Calculated properties

| compound | symmetry | case | functional | result | expt. |
|---|---|---|---|---|---|
| Hf9Re4Fe | P63/mmc | - | r²SCAN | ρ 15.00 g/cm^3; decomposition energy ΔEd (compound minus competing phases) -26 meV per atom; E_coh per atom 6.86 eV per atom; density of states at the Fermi energy 0.70 per eV per atom | - |
| manganous oxide | #61 | - | PBE+U | ΔHf -2.00 eV per atom | MnO (manganosite, Fm-3m): formation enthalpy -92 kcal/mol (298 K) |
| thallium monobromide | #63 | - | r2SCAN+rVV10 | V/N 32.7 Å3/atom | TlBr (Pm-3m): volume 31.52 Å³/atom (diffraction) |
| SrPd2Tl | #166 | NM calculation | r²SCAN | V/N 24.3 Å3/atom | - |
| filled skutterudite GdFe4P12 | - | - | r²SCAN | ΔHf -0.54 eV per atom | - |
| LiSrAs | P-62m | - | r²SCAN | V/N 24.0 Å3/atom | LiSrAs (Pnma): volume 23.13 Å³/atom (295 K, diffraction) |
| Li10CuO4(O2)2 | #81 | - | r²SCAN | V/N 8.8 Å3/atom | - |
| DyPdCd | #189 | - | PBE | ΔHf -0.70 eV per atom | - |